First-principles data

Within PBEsol, a (100)-oriented surface of monoclinic cobalt monogermanide (17.4 Å film) (remark: doubtful: it includes the strain energy of another functional's geometry) is found to have a γ_surf of 2.08 J/m². Within revPBE, the (100) surface of AuCuSn8 (C222) (13.3 Å film) (remark: doubtful) is found to have a D(E) averaged from about 0.2 eV below to about 0.2 eV above EF of 0.458 states/eV per atom. Neutral interstitial hydrogen (H_i) in niobium phosphide (I4_1md, No. 109) (36-atom cell, P-rich) was studied in PBEsol, where its formation enthalpy equals -0.32 eV. Within r2SCAN+rVV10, In6SSe5 (Cm, No. 8) is found to have a volume per atom of 28.9 Å³ per atom. The (001) surface of CoWP (Pnma) (6.7 Å film) was studied in r2SCAN, where its work function equals 4.25 eV. Within PBE, a (110) film of Fe3Al (about 8 Å thick, with Ru for the outermost Fe) is found to have a net magnetic moment μ of 0.93 μB per atom. diamond cubic tin was studied in BLYP, where its D(E) averaged from about 0.4 eV below to about 0.4 eV above EF equals 0.154 states/eV per atom. Within r2SCAN, HfNi3 (P63/mmc) is found to have a D(E) averaged from about 0.4 eV below to about 0.4 eV above EF of 0.362 states/eV per atom. Within PBE, a neutral scandium antisite on the magnesium site (Sc_Mg) (7-fold site) in As4Mg4RbSc (P2/m, No. 10) (30-atom cell) (remark: doubtful) is found to have a cell spin magnetic moment of 0.009 Bohr magnetons and a highest spin moment of any atom of 0.003 Bohr magnetons. An ultrathin sheet of 2H-lead(II) iodide (P-3m1, No. 164) (2 layers) was studied in r2SCAN+rVV10, where its electron affinity equals 3.78 eV. A (11-20)-oriented surface of AsGePZn (R3m, No. 160) (4.0 Å film) was studied in PBE, where its electron affinity equals 4.35 eV. Within WC, a (0001)-oriented surface of 4H-elemental silver (16.3 Å film) (remark: doubtful: the k-mesh, or the interpolation on it, may be too coarse) is found to have a D(E) averaged from about 0.2 eV below to about 0.2 eV above EF of 0.292 states/eV per atom. Measurements on CaCO3 (R-3c) find a volume of 12.26 Å³/atom (diffraction). Within PBEsol+D3, calcite calcium carbonate is found to have a volume per atom of 12.0 Å³ per atom. Within MACE-MPA-0+D3(BJ) (machine-learned potential), ScGaO3 (R3c) is found to have a volume per atom of 10.7 Å³ per atom. The (11-20) surface of Ga2AlAs2Sb (P3m1) (8.3 Å film) was studied in HSE06+D3(BJ), where its electron affinity equals 3.78 eV. Within PBE, L12 AgPd3 is found to have a D(E) averaged from about 0.4 eV below to about 0.4 eV above EF of 0.973 states/eV per atom, a G_VRH of 42.40 GPa, an E_Hill of 115.8 GPa, a Voigt-Reuss-Hill Poisson ratio ν_VRH of 0.365, a vL (polycrystal) of 4.227 km s⁻¹ and an isotropic aggregate VS of 1.947 km s⁻¹. Within PBE, a neutral missing indium atom (v_In) in AlCdInO4 (R3m, No. 160) (28-atom cell) is found to have a cell spin magnetic moment of 3 Bohr magnetons and a highest spin moment of any atom of 0.266 Bohr magnetons. The (001) surface of diamond cubic Si (Fd-3m) (5.4 Å film, hydrogen-capped) was studied in r2SCAN+rVV10, where its electron affinity equals 3.31 eV. A neutral Ga vacancy in In2GaAlP4 (Pmm2) (32-atom cell) was studied in PBE, where its mean radial displacement of the defect's first coordination shell (positive outward) equals -0.061 angstrom and its largest host-atom relaxation distance equals 0.100 angstrom. In experiments on GaTe0.5Se0.5 (alloy, monoclinic, C2/m), the band gap is 1.8 eV (nanostructure, photoluminescence). An ultrathin sheet of ordered GaTe0.5Se0.5 (R3m, No. 160) (4 layers) was studied in r2SCAN+D3(BJ)-ATM, where its calculated band-gap energy equals 0.64 eV. As measured, ScAlO3 (Pnma) has a volume of 9.30 Å³/atom (293 K, diffraction). scandium aluminate (R3c, No. 161) was studied in rigid-ion Morse (force field), where its volume per atom equals 10.0 Å³ per atom. Within r2SCAN, neutral interstitial zinc (Zn_i) in ordered Mg0.5Zn0.5Se (R3m, No. 160) (28-atom cell) is found to have a calculated widest gap in the density of states around EF of 1.388 eV and a calculated energy gap between occupied and unoccupied states of 1.107 eV. Within PBE0@PBE, an ultrathin sheet of ordered GaSe0.5S0.5 (R3m, No. 160) (2 layers) is found to have a calculated minimum direct band gap of 3.183 eV. A (100)-oriented surface of Mg5O6Zn (C2/m, No. 12) (12.7 Å film) was studied in PBEsol, where its electron affinity equals 1.88 eV. Within PBE, ordered Ta0.5Nb0.5SbO5 (P1, No. 1) is found to have an alloy formation enthalpy from the Cc parent compounds NbSbO5 and TaSbO5 of 0.267 meV/atom. The (100) surface of BaSeS3 (P21/m) (10.9 Å film) was studied in PBEsol, where its electron affinity equals 3.70 eV. Al2As2GaP (P3m1, No. 156) was studied in HSE06@PBE, where its calculated minimum direct band gap equals 2.213 eV. A (11-20)-oriented surface of Bi2PbSn (P3m1, No. 156) (7.6 Å film) was studied in PBE, where its γ_surf equals 0.28 J/m². Within SevenNet-l3i5 (machine-learned potential), Te5S3 (Pm-3m) is found to have a volume per atom of 27.0 Å³ per atom. A substitutional antimony impurity at the germanium site (Sb_Ge) in ordered Ge0.125Si0.875 (R3m, No. 160) (1 in 4) was studied in PBEsol, where its unit cell dimension a equals 3.881 angstrom, its average distance from the impurity site to the 4 nearest atoms equals 2.558 angstrom and its relative change in mean atomic volume equals 1.117 %. A (010)-oriented surface of AsIn3Sb2 (Imm2, No. 44) (20.3 Å film) was studied in PBE+D3(BJ), where its ionization potential equals 4.55 eV. Experimentally, undoped AlP (F-43m) has a band gap of 2.45 eV (300 K). A neutral missing phosphorus atom (v_P) in zincblende aluminium phosphide (32-atom cell) was studied in PBE, where its calculated widest gap in the density of states around EF equals 1.483 eV and its calculated energy gap between occupied and unoccupied states equals 0.000 eV.